Calculated properties

formula; symmetry; system; method; remark; formation enthalpy [eV atom⁻¹]; experimental value
SnGeSi4; P-3m1; -; DFT-r2SCAN; -; 0.10; -
Sn2Pd5Ag5; Pmmm; Pmmm order with 33% unlike pairs; WC; doubtful: it includes the strain energy of another functional's geometry; -0.19; -
Bi4SeSTe4; C2/m; C2/m order with 67% unlike pairs; PET-MAD-S 1.6+D3(BJ) (machine-learned potential); -; -0.33; -
Cu4Ti; I4/m; -; DFT (LDA); doubtful: it includes the strain energy of another functional's geometry; -0.09; Cu4Ti (Pnma): formation enthalpy = -27.65 kJ/mol (calorimetry)
full-Heusler Pd2YSb; -; -; DFT-HSE06; -; -1.11; -
AlCd2NS2; Cmc21; -; DFT-PBEsol; -; -0.71; -
Ru4Co5; I4/mmm; -; MS-B86bl; doubtful: it includes the strain energy of another functional's geometry; 0.18; -
Ti4Ge2SnPb; P2/m; -; r2SCAN+SOC; -; -0.31; -
Ni2EuSb2; I4/mmm; -; DFT-HSE06; doubtful: it includes the strain energy of another functional's geometry; -0.65; -
Cu8Ni2RhRu; I4/mmm; -; DFT-r2SCAN; -; 0.10; -
Zn3Cd2S3Te2; R3m; -; r2SCAN+rVV10; -; -0.72; -
Re3S4Se2; P3m1; -; rSCAN; doubtful: it includes the strain energy of another functional's geometry; -0.29; -
Mg5TeSe4; Immm; -; MS2; -; -1.23; -
Al2ClBr5; Pm; -; r2SCAN+D3(BJ); -; -1.37; -
Zn2Ta; Fd-3m; -; r2SCAN+rVV10; -; -0.16; -
UCu5; F-43m; -; DFT-HSE06; -; 0.21; -
Mn4P3; C2/m; -; DFT-HSE06; doubtful: it includes the strain energy of another functional's geometry; -0.06; -
In2Ge5; R-3m; -; WC; doubtful: it includes the strain energy of another functional's geometry; 0.20; -
TaS2; P21/c; -; SevenNet-l3i5 (machine-learned potential); -; -0.89; TaS2 (phase not stated): formation enthalpy = -84.6 kcal/mol (298 K)
W3Pt; Pm-3n; -; TPSS; -; 0.01; -
RbVBr3; P63/mmc; -; DFT-r2SCAN; -; -1.70; -
Ga5Al3Ca2; Amm2; -; DFT-PBEsol; -; -0.31; -
GaIn6Sb7; R3; -; DFT-PBEsol; -; -0.08; -
InAgAu4; Cmmm; -; SG4; -; -0.09; -
NiAuS2; C2/c; -; DFT-r2SCAN; -; -0.29; -
Mo2La2C3; C2/m; -; DFT-PBEsol; -; -0.20; -
AlGa2InP4; P-42m; -; DFT-PBEsol; -; -0.38; -
Rh3YSi2; P6/mmm; -; RPA@r2SCAN; -; -1.00; -
KPH; P1; -; BEEF-vdW; -; -0.33; -
AlAu3Mn; P21/m; -; DFT-r2SCAN; -; -0.34; -
La4AgPdSn8; Cm; -; DFT-r2SCAN; -; -0.73; -
Ga2Ni2LaMg; P-3m1; -; DFT-r2SCAN; -; -0.51; -